Calculated properties

We ran LDA on Zr3TiSe8 (space group P-43m) (remark: doubtful: the gap is so narrow that the bands may be inverted) and found that its hole eff. mass (directional harmonic avg.) is 0.269 m0.

We ran WC on CrFeRhGe (space group F-43m) and found that its E_form is -0.12 eV atom⁻¹.

When CrCa2As3 (space group #2) is calculated with r²SCAN, the V/N is 23.1 Å^3/atom.

We ran bond-order (force field) on SC16 GaAs (space group Pa-3) and found that its V/N is 20.7 Å^3/atom. In experiments on GaAs (F-43m), the volume is 22.59 Å³/atom (diffraction).

When ReNbTaS6 (space group #8) is calculated with r²SCAN+D3(BJ), the ⟨d⟩ from the Re site to its 6 NNs is 2.455 Å.

We ran PBEsol on W3Ta2N5 (space group #38) and found that its E_form is -0.72 eV atom⁻¹.

We ran LDA on Ag2Sb2MnSe6 (space group #12) (remark: doubtful: it includes the strain energy of another functional's geometry) and found that its E_form is -0.13 eV atom⁻¹.

We ran rVV10 on C13H10N4O5 (space group #5) ((010) biaxial strain, ε = +1.5%) (remark: doubtful) and found that its average electron effective mass is 3.92 m0.

When Ni6FeHf (space group #123) (+1% strain applied along the [001] axis) is calculated with OFR2, the average DOS within approximately ±0.2 eV of the Fermi level is 0.578 states/eV per atom, the spin polarization near the Fermi level is -45.70 % and the maximum site-projected spin moment is 3.095 μ_B.

When C4H4Cl2HgN2O (space group P21/c) is calculated with HSE06+D3 (remark: doubtful: two programs disagree under rVV10), the average electron effective mass is 2.57 m0.

When La3Cu4Sn4 (space group I-43m) (on the lattice of La3Cu4Ga4) is calculated with PBEsol, the average DOS within approximately ±0.4 eV of the Fermi level is 0.590 states/eV per atom.

When Fr2PtH4 (space group I4/mmm) is calculated with HSE06, the Debye temperature derived from elastic moduli is 101.3 K.

We ran r²SCAN+D3(BJ) on CdRbCl2Br (space group #123) (ε = +2% along [001], all other strain components zero) and found that its average electron effective mass is 0.25 m0.

When Cu3AsS4 (space group Pmn21) is calculated with HSE06, the calculated band-gap energy is 1.01 eV. Experimentally, it has a band gap of 1.24 eV.

When Ta3Fe (space group Pm-3n) is calculated with PBEsol+DMFT, the highest long-lived on-site d-electron moment in the paramagnetic (PM) phase is 0.280 μ_B, the largest instantaneous d-electron local moment is 1.889 μ_B and the ratio of the quasiparticle effective mass to the band mass is 1.200.

When CoMgO2 (space group #47) is calculated with PBEsol, the V/N is 9.1 Å^3/atom.